Ge6SiC3 (Cm, No. 8) by GFN1-xTB (tight binding) -> average volume per atom 16.5 Å3/atom
tungsten mononitride (P63mc, No. 186), (10-10) face, 7.5 Å thin film by PBEsol -> γ_surf 1.62 J/m^2
NiW (P4/mmm, No. 123), (110) face, 3.7 Å thin film by r2SCAN -> E_vac − EF 4.39 eV
boron thiophosphate (I222, No. 23), (001) biaxial strain, ε∥ = +2.4% by r²SCAN0 -> calculated largest eigenvalue gap in the neighborhood of the Fermi level 3.912 eV, calculated gap between the highest occupied and lowest unoccupied levels 3.912 eV [experiment: unstrained BPS4 (alloy, Ibam): band gap 3.3 eV (UV-vis-NIR spectroscopy)]
ordered Sc0.5In0.5N (C2/m, No. 12) by PET-OMat-S+D3(BJ) (machine-learned potential) -> average volume per atom 12.0 Å3/atom
Co2Ni2Cu, (001) film, about 12 Å thick (on the ordered crystal's own axes), with Pt for the outermost Co by PBE -> DOS within ~0.2 eV of EF 1.340 states/eV per atom, spin polarization ratio near the Fermi energy -52.27 %, maximum spin magnetic moment on a single atom 1.664 μ_B
full-Heusler AlFe2Ta, Mn substitutional on Fe, 1/16 substitution by PBEsol -> lattice parameter along the a axis 5.849 Å, average distance from the dopant site to its 8 nearest neighbors 2.529 Å, volume change per atom 0.121 %
ScMg2 (P63/mmc, No. 194), (10-10) face, 5.5 Å thin film by AM05 (remark: doubtful: it includes the strain energy of another functional's geometry) -> γ_surf 1.02 J/m^2
Nb3Te4 (P63/m, No. 176), (0001) face, 5.5 Å thin film by PBE -> DOS within ~0.2 eV of EF 0.630 states/eV per atom
beta-silicon nitride (P63/m, No. 176), (0001) face, 4.4 Å thin film by PET-OMAD-S (machine-learned potential) -> γ_surf 2.96 J/m^2 [experiment: Si3N4 (phase not stated): mean surface energy 1.8 J/m² (clean powder)]
Bi4Sb2Te9 (Cm) by PBE+D3(BJ) -> lattice parameter along the a axis 22.60 Å, lattice parameter b 4.347 Å, unit-cell parameter c 10.37 Å, crystal density 7.484 g/cm3, average nearest-neighbour interatomic distance 3.065 Å, conventional unit-cell parameter β 104.0 deg
rhenium nitride tetrachloride (I4, No. 79), neutral Cl on the N site, periodic cell with 24 atoms by PBE0 (remark: doubtful: the moment doesn't fit the electron count, so bands are partly filled on this k-mesh) -> calculated largest eigenvalue gap in the neighborhood of the Fermi level 0.220 eV, calculated gap between the highest occupied and lowest unoccupied levels 0.000 eV, net magnetic moment of the simulation cell (spin only) 1.5 μ_B, maximum spin magnetic moment on a single atom 0.744 μ_B
platinum ditelluride, ultrathin sheet by LDA -> calculated largest eigenvalue gap in the neighborhood of the Fermi level 0.707 eV, calculated gap between the highest occupied and lowest unoccupied levels 0.707 eV
In2GaAs2Sc3N8 (Pm) by PBEsol -> DOS within ~0.4 eV of EF 0.078 states/eV per atom
ordered Ge1.5Si1.5N4 (P-6, No. 174) by optB86b-vdW -> calculated largest eigenvalue gap in the neighborhood of the Fermi level 3.087 eV, calculated gap between the highest occupied and lowest unoccupied levels 3.087 eV
Ni6PSn2 (P-62m, No. 189) by PBE -> formation energy -0.28 eV/atom
ordered Al0.75Ga0.25P (P-43m, No. 215) by PBE+D3(BJ) -> calculated E_gap 1.70 eV
ZnSiN2 (R3m) by PBE+D3(BJ) -> calculated E_gap 0.69 eV
BaNa4K (P-6m2, No. 187), Hf substitutional on Na (site 1 of 3), doped with 12.5% hafnium by SCAN -> DOS within ~0.4 eV of EF 0.914 states/eV per atom
PtNi4Al5 (P4/mmm) by PET-OMat-S (machine-learned potential) -> elastic stiffness c44 105.7 GPa, polycrystalline Poisson's ratio ν (Hill average) 0.332, longitudinal wave velocity of the polycrystalline aggregate 5.733 km/s, shear sound speed (polycrystalline) 2.872 km/s, ΘD (elastic) 412.7 K
TaSiC2 (P3m1), P substituting for C (site 1 of 6), 1 in 24 by r2SCAN -> DOS within ~0.4 eV of EF 0.141 states/eV per atom
Li (Fm-3m), (001) surface, 10.8 Å film by SCAN -> E_vac − EF 3.11 eV [experiment: Li (Im-3m): work function 2.93 eV]
WGeSi (I4mm, No. 107) by PBE -> elastic stiffness c13 92.48 GPa, elastic stiffness c33 414.4 GPa, elastic stiffness c44 163.0 GPa
ordered CdS0.5Se0.5 (P3m1, No. 156), (11-20) face, 4.3 Å thin film by HSE06@PBE -> calculated E_gap 3.06 eV
MoV2WO10 (P-4, No. 81), ultrathin sheet, 2L by PBE+D3(BJ) -> net spin moment 0.14 μB per atom
Au3La (P63/mmc, No. 194), (0001) face, 7.1 Å thin film by PBEsol (remark: doubtful) -> DOS within ~0.2 eV of EF 0.333 states/eV per atom
TaTiSi2 (P-6m2, No. 187), (11-20) face, 4.4 Å thin film by PBEsol -> average nearest-neighbour interatomic distance 2.549 Å, slab thickness d between the centres of the outermost atoms 2.574 Å, minimum nearest-neighbour distance 2.510 Å
Mo2W2S7Se (P3m1, No. 156), Br substitutional on Se, 1/4 substitution by PBE+D3(BJ) -> calculated gap between the highest occupied and lowest unoccupied levels 0.000 eV
Sn2Hf2S3Se5 (Cm, No. 8) by r²SCAN+D3(BJ) (remark: doubtful) -> hole effective mass mh* harmonically averaged over directions 0.641 m_0
titanium monosilicide (Cmmm, No. 65) by r2SCAN -> DOS within ~0.4 eV of EF 0.550 states/eV per atom
ordered AlAs0.5P0.5 (P3m1, No. 156), (11-20) face, 7.8 Å thin film by PBE -> electron affinity 3.98 eV
arsenic pentoxide (Fdd2, No. 43), neutral O vacancy (site 3 of 3), 28-atom host supercell, O-rich regime by MACE-MPA-0 (machine-learned potential) -> formation energy 2.55 eV